Simulation summary

VZr3N4 in Pm-3m, #221 was studied in RPBE, where its magnetization M equals 0.00 μB per atom.
Within PBE, CuTiPtMo9 in P4mm, #99 is found to have an average DOS within approximately ±0.4 eV of the Fermi level of 0.827 states/eV per atom.
Within HSE06@PBE, SnSiGeO6 in P1, #1 is found to have a calculated energy gap of 4.91 eV.
Within PBE, zinc-blende aluminum phosphide is found to have a direction-averaged hole mass mh (harmonic mean) of 0.347 m_0.
Sn4S5Se3 in P3m1, #156 (biaxial ε∥ = +0.8%, (0001) plane) was studied in MACE-MPA-0+D3(BJ) (machine-learned potential), where its volume per atom equals 23.8 Å³ per atom.
CsAg3O2 in P-3m1 (-1.6% biaxial strain in the (0001) plane) was studied in HSE06@PBE, where its calculated energy gap equals 2.52 eV.
Sn2Mn4CN in P-3m1, #164 was studied in SCAN, where its average DOS within approximately ±0.2 eV of the Fermi level equals 0.589 states/eV per atom, its spin polarization near the Fermi level equals 18.94 % and its maximum site-projected spin moment equals 2.500 μB.
Within PBE+SOC, a nanosheet of SnGe3Se4 (isotropic in-plane strain of -1.6%) is found to have a direction-averaged hole mass mh (harmonic mean) of 0.158 m_0.
Within GW (G0W0@PBE), Mo2Se3Te in P3m1, #156 (-0.75% [0001] uniaxial strain) is found to have a calculated energy gap of 0.90 eV. As measured, Mo2Se3Te (alloy, P63/mmc) has an optical gap of 1.42 eV (1 layer, photoluminescence peak).
Within LDA, Ti5TlSe8 in C2/m, #12 (pressure: 3 GPa) is found to have a volume per atom of 19.0 Å³ per atom. As measured, Ti5TlSe8 (C2/m) at ambient pressure has a volume of 21.22 Å³/atom (diffraction).
tetragonal AlPt3 in P4/mbm, #127 was studied in r²SCAN (remark: doubtful: it includes the strain energy of another functional's geometry), where its formation enthalpy equals -0.74 eV/atom. As measured, it has a formation enthalpy of -280 kJ/mol (quoted from the de Boer 1988 and Pretorius 1991 compilations).
Within HSE06@PBE, Rb4P3Br3 in Cm, #8 (using the K4P3Br3 cell parameters) is found to have a calculated min. direct gap of 2.631 eV.
W2MoVS8 in Pmm2 (+1.5% biaxial strain in the (010) plane) was studied in PBE+D3(BJ), where its average DOS within approximately ±0.4 eV of the Fermi level equals 0.234 states/eV per atom, its E_strain equals 6.288 meV per atom and its mean biaxial stress (tension positive) equals 3.965 GPa.
Within PBEsol, anatase-type zirconia is found to have a calculated min. direct gap of 4.109 eV. Experiment gives ZrO2 (monoclinic, P21/c) a smallest direct gap of 5.3 eV (electron energy loss spectroscopy).
Within Stillinger-Weber (force field), HgZnSTe in P3m1 is found to have a Voigt–Reuss–Hill shear modulus of 23.54 GPa, a Hill-averaged Young's modulus of 62.91 GPa, an elastic stiffness coefficient c11 of 98.70 GPa, an elastic stiffness coefficient c12 of 51.02 GPa, an elastic stiffness coefficient c13 of 44.60 GPa and an elastic stiffness coefficient c33 of 98.66 GPa.
Within PET-OMat-S+D3(BJ) (machine-learned potential), Hf2ZrTiS8 in P2/m (+3% uniaxial strain along [010]) is found to have an E_strain of 7.204 meV per atom and a tension-positive uniaxial stress of 3.643 GPa.